Simulation summary

At the HSE level, Hg3(SCN)Cl2 (I4/mmm, #139) shows a theoretical Eg of 2.96 eV.
According to HSE, NaAuSb2I8 (C2/m) has a theoretical Eg of 2.00 eV.
According to HSE, CrMn12Ni3Si26 (P1, #1) has a theoretical Eg of 0.00 eV.
According to HSE, Sn(OH)2 (C2/c, #15) has a theoretical Eg of 2.38 eV.
At the HSE level, BaIn2Te4 (Ama2, #40) shows a theoretical Eg of 1.98 eV.
Experiment gives GeI2 (P-3m1) a band gap of 2.59 eV (optical measurement). At the r2SCAN+rVV10 level, GeI2 (P63mc, #186) shows a theoretical Eg of 2.19 eV.
In the lab, CuScO2 (phase not stated) shows an optical gap of 3.3 eV. According to HSE, CuScO2 (P2/c, #13) has a theoretical Eg of 2.91 eV.
At the HSE level, Li2BaSrF6 (Fm-3m) shows a theoretical Eg of 9.09 eV.
According to r²SCAN, LaYb3Pd4 (Im-3m, #229) has a theoretical Eg of 0.00 eV.
According to HSE, Mg3ZrN3F (Pm-3m, #221) has a theoretical Eg of 2.66 eV.
At the HSE level, GaBF4 (Pbcn) shows a theoretical Eg of 6.12 eV.
According to HSE, Na2O2 (P-62m, #189) has a theoretical Eg of 3.95 eV.